First-principles data

| Compound | Space group | System | experimental value | Functional | Remark | Ionization potential [eV] |
|---|---|---|---|---|---|---|
| zinc telluride | - | (110) surface, 13.0 Å thick | ionisation energy = 5.76 eV ((110) face) | GGA-PBE | - | 5.11 |
| BiInPBr | - | 2D sheet, biaxially strained in-plane by +2% | - | HSE | doubtful | 4.81 |
| rhombohedral Al3GaAsSb3 | R3m | (11-20) surface, 6.5 Å thick | - | GGA-PBE | - | 4.92 |
| hexagonal germanium carbide | P6_3/mmc | 2D sheet, 5L | - | LDA+SOC | - | 5.21 |
| orthorhombic ordered ZnS0.5Se0.5 | Pmc2_1 | (010) surface, 6.8 Å thick | - | GGA-PBE | - | 5.67 |
| monoclinic Zn3Be3S4Se2 | Cm | (010) surface, 5.6 Å thick | - | GGA-PBEsol | - | 6.27 |
| orthorhombic SnSi2Ge3 | Imm2 | (010) surface, slab thickness 12.3 Å, H-passivated | - | HSE06@PBE | - | 4.51 |
| rhombohedral tungsten dioxide | R3m | 2D sheet, 4L | - | r²SCAN | - | 6.46 |
| BiSbS3 | - | Sn-on-Bi substitution in a sheet, 1 out of 4 | - | LAK | - | 5.67 |
| rhombohedral BiSbSeTe2 | R3m | 2D sheet, 2L | - | PBE+D4 | doubtful | 4.96 |
| GeSb2Se4 | - | Te-on-Se substitution (site 4 of 4) in a sheet, 1 out of 16 | - | vdW-DF-C09 | doubtful | 4.74 |
| tetragonal ordered Sc0.5In0.5N | P4/mmm | (110) surface, 9.1 Å thick | - | GGA-PBEsol | - | 3.86 |
| reidite (ZrSiO4) | I41/a | (001) surface, 8.0 Å film | - | PBE+rVV10L | - | 7.40 |
| Cd3SSeTe | Imm2 | (010) surface, 8.9 Å film | - | GGA-PBEsol | - | 5.47 |
| rock salt potassium fluoride | - | (110) surface, 9.4 Å thick | KF (Fm-3m): ionisation energy = 10.44 eV (photoelectric threshold) | r²SCAN+D3(BJ)-ATM | - | 5.94 |
| trigonal SnGe2SeTe2 | P3m1 | (11-20) surface, 8.3 Å thick | - | GGA-PBE | - | 4.63 |
| chalcopyrite ZnSnP2 | I-42d | (110) surface, 6.0 Å film | ZnSnP2 (I-42d): ionisation energy = 5.2 eV | GGA-PBE | - | 5.14 |
| wurtzite silicon carbide | - | (10-10) surface, slab thickness 13.3 Å, H-passivated | - | PBE+D4 | - | 4.95 |
| MgCO3 | Pnma | (110) surface, 7.0 Å film | - | revTPSS | - | 6.50 |
| BiSbSTe2 | R3m | sheet, 1 layer | - | PBE+D3 | - | 5.16 |
| wurtzite CdSe | P63mc | (11-20) surface, 8.6 Å film | CdSe (P63mc): ionisation energy = 6.62 eV (photoemission) | WC | - | 5.81 |
| Pt2SnS2TeSe3 | - | 2D sheet | - | HSE | doubtful | 6.13 |
| orthorhombic YLu2N3 | Immm | (010) surface, 9.6 Å thick | - | HSE | - | 3.65 |
| orthorhombic silicon diphosphide | Pbam | 2D sheet, 2L | - | r²SCAN+D3(BJ) | - | 5.40 |
| tetragonal ordered Mg0.75Zn0.25O | I4/mmm | (100) surface, 8.5 Å thick | - | DFT-LDA | - | 5.09 |
| zinc blende Si0.5Ge0.5 | - | (110) surface, slab thickness 4.0 Å, H-passivated | - | HSE06@PBE | - | 5.40 |
| AlGaInAs3 | - | film, in (010) orientation,, ~10 Å thick ({100} of the parent tetragonal lattice), outermost As replaced by P | - | r²SCAN | - | 5.36 |
| monoclinic ZnPbS2 | Cm | (010) surface, 7.5 Å thick | - | HSE06@PBE | doubtful: the cells may differ in a second way, such as a distortion that only some of them made, so their differences needn't come from the stated change | 5.81 |
| tetragonal Fe2BaPAs | I4mm | (100) surface, 3.9 Å thick | - | GGA-PBE | doubtful | 4.24 |
| 3R-WS2 | R3m | sheet, 3 layers | WS2 (R3m): ionisation energy = 5.74 eV (film, 1 layer) | DFT-LDA | doubtful | 5.26 |
| orthorhombic ordered WS1.5Te0.5 | Pmn2_1 | 2D sheet, layer number N = 1 | - | r²SCAN+D3(BJ) | doubtful | 6.00 |
| CuPt-type In0.5Ga0.5As | - | (11-20) surface, 8.3 Å thick | - | PBEsol+D3 | - | 4.93 |